First-principles data

* Ge₂TiSnO₆ (space group Fm-3m): DFT (PBEsol) calculated minimum vertical band gap 1.854 eV
* Zn₂SrBaSi₂ (space group P-6m2): PET-OMAD-S (machine-learned potential) (remark: without LO-TO splitting) maximum zone-center phonon frequency (no LO-TO splitting) 291 cm⁻¹
* AlAuV₄C₂ (space group P-6m2): DFT (PBEsol) calculated electronic band gap 0.00 eV
* IrMn₂O₄ (space group P2/m): DFT (PBEsol) E_form -0.97 eV/atom
* Cu₇Au (space group Fm-3m): EAM (force field) (remark: without LO-TO splitting) maximum zone-center phonon frequency (no LO-TO splitting) 248 cm⁻¹
* Co2Se3 (space group P21/m), +1% uniaxial strain along [001], other dimensions held: DFT (PBEsol) average DOS within approximately ±0.2 eV of the Fermi level 0.688 states/eV per atom, energy relative to the unstrained structure 0.594 meV per atom, uniaxial stress σ (positive in tension) 1.238 GPa
* TiNbCo4 (space group F-43m): PET-OMat-S (machine-learned potential) volume per atom 12.4 Å^3/atom
* Al₃Co₄V (space group P4/mmm): HISS (remark: doubtful: the cell isn't fully relaxed) volume per atom 11.9 Å^3/atom
* W₃VNb₂ (space group P4/mmm): DFT (PBEsol) lowest Γ-point phonon frequency excluding acoustic modes (imaginary reported as negative) 71.82 cm⁻¹
* In₆NiCo₅ (space group Cmmm): PET-OMat-S (machine-learned potential) Hill-averaged shear modulus GH 40.46 GPa, Hill Young's modulus EH 108.9 GPa, Poisson's ratio (Voigt–Reuss–Hill average) 0.346, polycrystalline longitudinal elastic wave velocity vl 4.275 km s⁻¹, vt (polycrystal) 2.074 km s⁻¹, elastic Debye temperature θD 279.3 K
* WMoTa₂S₈ (space group Pmm2): r2SCAN-L average DOS within approximately ±0.4 eV of the Fermi level 0.446 states/eV per atom
* SnGaKS₄ (space group I-4): vdW-DF-cx conduction-band effective mass 0.48 mₑ
* Xe (xenon) (space group Fm-3m), pressure: 2 GPa: DSH calculated electronic band gap 9.46 eV [measured: Xe (fcc, Fm-3m) at ambient pressure: band gap 9.3 eV]
* O (oxygen) (space group P4₂/mnm), pressure: 4.5 GPa: ωB97X calculated electronic band gap 8.13 eV
* C16H8N2 (space group P-1): DD-r2SCANH calculated electronic band gap 3.00 eV
* Bi₄Te₄SeS (space group P2/m), -1.5% [010] uniaxial strain: evGW@r2SCAN calculated electronic band gap 0.76 eV
* Al₂Rh₄FeMg (space group P4/mmm): MACE-MPA-0 (machine-learned potential) Hill-averaged shear modulus GH 94.02 GPa, Hill Young's modulus EH 241.5 GPa, c11 322.7 GPa, c12 109.3 GPa, c13 132.9 GPa, c33 282.9 GPa
* α-nickel molybdate, +2.4% equibiaxial strain in (100), other strain components zero: v2-sregTM largest on-site spin moment 1.639 μ_B [measured: unstrained NiMoO4 (C2/m): ordered moment 1.62 μB (for Ni, 1.5 K, neutron powder diffraction)]
* Ag₂La₂CaSrTe₆ (space group Pm): DFT (r2SCAN) E_form -1.47 eV/atom
* Al₂CuAgAu₄ (space group R-3m), +6.75% [11-20]/[1-100] shear strain: DFT (PBEsol) average DOS within approximately ±0.2 eV of the Fermi level 0.259 states/eV per atom, energy relative to the unstrained structure 9.875 meV per atom, shearing stress (τ) 2.822 GPa
* Rh2In2Sn (space group P-3m1): LDA (VWN) average DOS within approximately ±0.2 eV of the Fermi level 0.457 states/eV per atom
* Ga₆Hf₅ (space group Cmmm): DFT (r2SCAN) volume per atom 18.1 Å^3/atom
* C₂₂H₂₅Br₂NO₂S₂Si (space group P-1): rVV10 unit cell dimension a 8.856 Å, b lattice parameter 9.059 Å, unit cell dimension c 15.81 Å, mass density 1.652 g/cc, avg. NN distance rNN 1.218 Å
* Ta₅TiGe₃ (space group R3), +1.6% equibiaxial strain in (0001), other strain components zero: HISS calculated electronic band gap 0.00 eV